Computed values

Compound, Symmetry, System, expt., Theory, Result
In2GaAl3As6, C2/m, -, -, LDA, lattice constant a 14.38 Å; lattice constant b 3.714 Å; lattice constant c 9.098 Å; density 5.918 g/cm³; mean distance to the nearest neighbour 2.618 Å; β of the conventional cell 106.6 °
Cd3GeS4, R3m, "In substituting for Ge, 1 in 4", -, PBEsol, lattice constant a 7.629 Å; lattice constant c 9.375 Å; mean distance from the doped site to its 3 nearest neighbours 2.657 Å; change in volume per atom 0.287 %
GeSb₂Se₂Te₂, R-3m, -, -, PBEsol, lattice constant a 4.103 Å; lattice constant c 37.91 Å
AgCu₂AuSn₂, I4mm, -, -, PBE, lattice constant a 4.205 Å; lattice constant c 12.82 Å; density 9.804 g/cm³; mean distance to the nearest neighbour 2.727 Å; shortest distance between two atoms 2.685 Å
IrCoSi₄, P4/mmm, -, -, PBE, lattice constant a 3.843 Å; lattice constant c 5.756 Å; density 7.100 g/cm³; mean distance to the nearest neighbour 2.352 Å; shortest distance between two atoms 2.327 Å
Ti₂CN, P4/mmm, -, -, PBEsol, lattice constant a 3.004 Å; lattice constant c 4.247 Å
HfZr3O8, P-4m2, -, -, PBE, lattice constant a 3.616 Å; lattice constant c 10.54 Å
MgAgAs-type ScAuSn, -, -, a = 6.419 Å (X-ray diffraction), PBE, lattice constant a 6.512 Å
TiVMnFe, P4mm, -, -, PBEsol, lattice constant a 2.872 Å; lattice constant c 5.771 Å; density 7.313 g/cm³; mean distance to the nearest neighbour 2.470 Å; shortest distance between two atoms 2.440 Å
HfTaTe4, P-3m1, "Ti substituting for Hf, 1 in 4", -, r2SCAN+D3(BJ), lattice constant a 3.802 Å; lattice constant c 13.57 Å; mean distance from the doped site to its 6 nearest neighbours 2.786 Å; change in volume per atom -1.415 %
AgSbI₄, P3m1, -, -, PBE+D3(BJ), lattice constant a 4.330 Å; lattice constant c 12.38 Å
SnSi5C6, P3m1, "N substituting for C (site 3 of 6), 16.7% N", -, PBE, lattice constant a 3.190 Å; lattice constant c 15.41 Å; mean distance from the doped site to its 4 nearest neighbours 1.897 Å; change in volume per atom -0.795 %
Cd₃AgHg₁₁Te₁₅, C2, -, -, r2SCAN, lattice constant a 6.552 Å; lattice constant b 32.75 Å; lattice constant c 10.34 Å
AlGaMgO4, R3m, -, -, PBE, lattice constant a 3.174 Å; lattice constant c 25.60 Å
Cu₂InGaSe₄, I-4, "tin-for-gallium substitution (SnGa), 1 in 4", -, PBE, lattice constant a 5.811 Å; lattice constant c 11.67 Å; mean distance from the doped site to its 4 nearest neighbours 2.731 Å; change in volume per atom 2.129 %
B2 RuAl, Pm-3m, "cadmium-for-aluminum substitution (CdAl), 1 in 16", -, PBEsol, lattice constant a 2.990 Å; mean distance from the doped site to its 8 nearest neighbours 2.640 Å; change in volume per atom 1.405 %
BiSbTe₃, R3m, "silicon-for-bismuth substitution (SiBi), 1 in 7", -, PBE+D3(BJ), lattice constant a 4.291 Å; lattice constant c 30.15 Å; mean distance from the doped site to its 6 nearest neighbours 3.017 Å; change in volume per atom -1.338 %
NaMoO₂, R-3m, -, "a = 2.92, c = 17.12 Å (α-NaFeO2 type)", PBEsol, lattice constant a 2.826 Å; lattice constant c 17.74 Å; density 6.127 g/cm³; mean distance to the nearest neighbour 2.163 Å; shortest distance between two atoms 2.121 Å
rock-salt ScN, Fm-3m, "Ga substituting for Sc, 1 in 16", -, PBE, lattice constant a 4.507 Å; mean distance from the doped site to its 6 nearest neighbours 2.246 Å; change in volume per atom -0.722 %
3R-MoSe₂, -, "chlorine-for-selenium substitution (ClSe) (site 1 of 2), under -0.75% of biaxial strain in the (0001) plane, 12.5% Cl", -, PBE+D3(BJ), lattice constant a 3.259 Å; lattice constant c 19.09 Å; mean distance from the doped site to its 3 nearest neighbours 2.485 Å; change in volume per atom 0.094 %
Al6N5P, P3m1, -, -, PBEsol, lattice constant a 3.204 Å; lattice constant c 15.86 Å
Ca₂NiH₄, Cmmm, -, -, PBEsol, lattice constant a 6.845 Å; lattice constant b 7.007 Å; lattice constant c 6.969 Å
La₂H₅, I4₁/amd, -, -, PBEsol, lattice constant a 5.509 Å; lattice constant c 11.24 Å
SiGe₅N₈, Pm, "antimony-for-germanium substitution (SbGe) (site 3 of 5), 1 in 10", -, PBEsol, lattice constant a 7.916 Å; lattice constant b 3.097 Å; lattice constant c 7.988 Å; mean distance from the doped site to its 4 nearest neighbours 2.051 Å; change in volume per atom 2.440 %
GaAlNP, Pmn2₁, -, -, r2SCAN, lattice constant a 3.489 Å; lattice constant b 6.143 Å; lattice constant c 5.692 Å; density 3.857 g/cm³; mean distance to the nearest neighbour 2.024 Å; mean distance from Al to its nearest neighbour 1.886 Å
PdIn, P4/mmm, under +1% of biaxial strain in the (001) plane, -, PBE, lattice constant a 3.339 Å; lattice constant c 3.245 Å
GaAlNAs, P3m1, -, -, PBEsol, lattice constant a 3.519 Å; lattice constant c 5.980 Å; density 4.807 g/cm³; mean distance to the nearest neighbour 2.083 Å; shortest distance between two atoms 1.970 Å
Si₂CGe, R3m, -, -, PBE, lattice constant a 3.558 Å; lattice constant c 17.77 Å; density 3.602 g/cm³; mean distance to the nearest neighbour 2.059 Å; shortest distance between two atoms 1.910 Å
WSe₂, P6₃/mmc, "scandium-for-tungsten substitution (ScW), under -4.5% of biaxial strain in the (0001) plane, 1 in 8", -, PBE+D3(BJ), lattice constant a 3.133 Å; lattice constant c 13.12 Å; mean distance from the doped site to its 6 nearest neighbours 2.582 Å; change in volume per atom 0.698 %
VSn₄S₅Se₅, Cm, -, -, PBE+D3(BJ), lattice constant a 22.54 Å; lattice constant b 3.684 Å; lattice constant c 8.749 Å; β of the conventional cell 106.7 °
HfZrSe₄, P2₁/m, "phosphorus-for-selenium substitution (PSe) (next to 2 Hf and 1 Zr), 12.5% P", -, PBE+D3(BJ), lattice constant a 8.783 Å; lattice constant b 3.690 Å; lattice constant c 8.715 Å; mean distance from the doped site to its 3 nearest neighbours 2.562 Å; change in volume per atom -3.459 %
MgCd₂Te₃, P3m1, "arsenic-for-tellurium substitution (AsTe) (next to 4 Cd), 1 in 12", -, PBE, lattice constant a 4.615 Å; lattice constant c 11.37 Å; mean distance from the doped site to its 4 nearest neighbours 2.642 Å; change in volume per atom -1.920 %